Calculations on the (110) surface of PtNiSi [F-43m] (5.9 Å film) with GGA-PBE yield a work function of 4.85 eV.
Calculations on MnLiAs(100) surface [P4/nmm] (film 3.8 angstroms in thickness) with GGA-PBEsol (remark: not the ground state) yield an average nearest-neighbor distance of 2.391 Å, a z_max − z_min of the slab's atomic positions of 2.308 Å and a separation of the closest pair of atoms of 2.321 Å.
With r²SCAN, we obtain for RhRu2 [Cmcm] (remark: doubtful: it includes the strain energy of another functional's geometry) a formation energy of 0.00 eV per atom.
Calculations on a cadmium substitutional on gallium (site 2 of 4) in Ga4N3P [P3m1] (1/16 substitution) with DFT-LDA (remark: doubtful: it includes the strain energy of another functional's geometry) yield a ΔE_sub of 0.97 eV.
With GGA-PBE, we obtain for Sn2Mn3V3 [P-6m2] (remark: doubtful: it includes the strain energy of another functional's geometry) a formation energy of 0.03 eV per atom.
With GGA-PBEsol, we obtain for the (11-20) surface of CaAlAs [P3m1] (5.9 Å film) an IP of 3.91 eV.
Calculations on B33 NiZr(010) surface (film 14.8 angstroms in thickness) with GGA-PBEsol yield an average nearest-neighbor distance of 2.607 Å, a z_max − z_min of the slab's atomic positions of 12.49 Å and a separation of the closest pair of atoms of 2.559 Å.
With GGA-PBE, we obtain for ordered Si0.5Ge0.5O2(100) surface [Cmmm] (film 12.3 angstroms in thickness) an electron affinity (EA) of 5.60 eV.
Calculations on Ga3InAs3Sb [Cm] with MACE-MPA-0 (machine-learned potential) (remark: without LO-TO splitting) yield a highest-frequency Γ mode without LO–TO splitting of 242 1/cm.
With GGA-PBE, we obtain for MnP-type CrP [Pnma] a mean atomic volume of 12.2 Å^3/atom. As measured, it has a volume of 12.47 Å³/atom (diffraction).
With r²SCAN, we obtain for Cd2EuAs2(0001) surface [P-3m1] (film 21.3 angstroms in thickness) a work function of 3.25 eV.
With GGA-PBEsol, we obtain for platinum digermanide(100) surface [Pnnm] (film 8.6 angstroms in thickness) an electronic density of states near the Fermi level (within about 0.2 eV) of 0.640 states/eV per atom.
With GGA-PBEsol, we obtain for InGaAl4N6 [Cm] a formation energy of -1.08 eV per atom.
With mBJ, we obtain for the neutral zinc vacancy (site 4 of 6) in Zn6SSe5 [P1] (24 atoms per supercell) (remark: doubtful: the moment doesn't fit the electron count, so bands are partly filled on this k-mesh) a net spin magnetic moment per cell of 1.694 μ_B and a maximum spin magnetic moment on a single atom of 0.304 μ_B.
With GGA-PBEsol, we obtain for indium(101) surface [I4/mmm] (film 12.9 angstroms in thickness) an electronic density of states near the Fermi level (within about 0.2 eV) of 0.494 states/eV per atom.
Calculations on MoWTa(010) surface [Amm2] (film 4.5 angstroms in thickness) with r²SCAN yield a specific surface energy of 3.08 J m-2.
Calculations on a neutral V vacancy in MoVS4 [P-3m1] (48-atom cell) with r²SCAN+D3(BJ)-ATM yield an electronic density of states near the Fermi level (within about 0.4 eV) of 0.203 states/eV per atom, an electron spin polarization in an energy window around EF of -16.10 %, a net spin magnetic moment per cell of 3.542 μ_B and a maximum spin magnetic moment on a single atom of 0.848 μ_B.
Calculations on Rh4CdZnO8 [F-43m] with r²SCAN yield a computed VBM–CBM gap of 1.18 eV.
With revTPSS, we obtain for ordered Sc0.5Ga0.5N [Pmmn] a computed VBM–CBM gap of 1.51 eV.
Calculations on the neutral tellurium vacancy in zinc orthotellurate [R3] (40 atoms per supercell) with GGA-PBE yield a computed max. energy gap near EF of 1.383 eV and a computed energy separation between the highest filled and lowest empty states of 0.000 eV.
Calculations on N substituting for C in TaNbC2 [R-3m] (1 in 14) with revPBE yield an electronic density of states near the Fermi level (within about 0.4 eV) of 0.331 states/eV per atom.
Calculations on the (100) surface of Ca3GaAl2Sb [Imm2] (6.5 Å film) with r²SCAN+D3(BJ)-ATM (remark: doubtful: it includes the strain energy of another functional's geometry) yield a specific surface energy of 0.88 J m-2.
Calculations on Ti substituting for Hf in Hf2CN [R-3m] (12.5% Ti) with GGA-PBEsol yield an a-axis lattice constant of 3.200 Å, a c-axis lattice parameter of 15.69 Å, a mean dopant–neighbour distance over the 6 closest atoms of 2.239 Å and a lattice volume change on a per-atom basis of -2.000 %.
Calculations on the (11-20) surface of RhCo [R-3m] (6.5 Å film) with GGA-PBEsol yield a specific surface energy of 2.64 J m-2.